Q: What does HSE06 give for CaCuC2 (calcium copper carbide) (Amm2) (remark: without LO-TO splitting)?
A: The top zone-centre optical mode is 1610 cm-1.

Task: estimate the rVV10 result for As2Se3 (diarsenic triselenide) (Pnma) (remark: without LO-TO splitting).
Answer: top zone-centre optical mode 250 cm-1

Q: What does PBEsol give for BaSi2 (barium silicide) (P6/mmm) (-3% biaxial strain in the (11-20) plane) (remark: without LO-TO splitting)?
A: The top zone-centre optical mode is 434 cm-1.
Experimentally, BaSi2 (orthorhombic, Pnma) has a highest zone-centre phonon of 486 cm⁻¹ (film, Raman microscopy).

Q: What does Tersoff (force field) give for GaAs (gallium monoarsenide) (P42/mnm) (+3.6% biaxial strain in the (001) plane) (remark: without LO-TO splitting)?
A: The top zone-centre optical mode is 388 cm-1.
Experimentally, unstrained GaAs (F-43m) has a highest zone-centre phonon of 268.2 cm⁻¹ (far-infrared ellipsometry).

Q: What does PBEsol give for Cs2MoOF5 (I4mm) (-3.6% biaxial strain in the (001) plane, other dimensions held) (remark: without LO-TO splitting)?
A: The top zone-centre optical mode is 936 cm-1.

Task: estimate the CHGNet 0.3.0+D3(BJ) (machine-learned potential) result for Cs2SeI4 (I4/mmm) (+1.2% biaxial strain in the (001) plane) (remark: without LO-TO splitting).
Answer: top zone-centre optical mode 124 cm-1

Q: What does PET-OMAD-S (machine-learned potential) give for Hf2ZrMoSi2 (hafnium zirconium molybdenum silicide) (Fmm2) (remark: without LO-TO splitting)?
A: The top zone-centre optical mode is 373 cm-1.

Q: What does r2SCAN give for In4GaAlN6 (indium gallium aluminum nitride) (P3m1) (remark: without LO-TO splitting)?
A: The top zone-centre optical mode is 775 cm-1.

Q: What does PBEsol give for InTaO4 (I41/a) (on the lattice of BiTaO4) (remark: without LO-TO splitting)?
A: The top zone-centre optical mode is 725 cm-1.
Experiment gives unstrained InTaO4 (P2/c) a highest zone-centre phonon of 829 cm⁻¹ (powder, Raman scattering).

Task: estimate the r2SCAN result for intermetallic Sc2Ru3Ir (R-3m) (remark: without LO-TO splitting).
Answer: top zone-centre optical mode 291 cm-1

Task: estimate the PBEsol result for Y2ScInN4 (yttrium scandium indium nitride) (Cmmm) (at 8 GPa) (remark: without LO-TO splitting).
Answer: top zone-centre optical mode 647 cm-1

Task: estimate the PET-OMat-S (machine-learned potential) result for Al4PAs2Sb (I-42m) (+1% uniaxial strain along [100]) (remark: without LO-TO splitting).
Answer: top zone-centre optical mode 393 cm-1